β-cadmium diphosphide [P43212] by HSE06 hybrid DFT -> calculated least direct gap 2.30 eV; vs measured: band gap = 2.02 eV (single crystal, 293 K)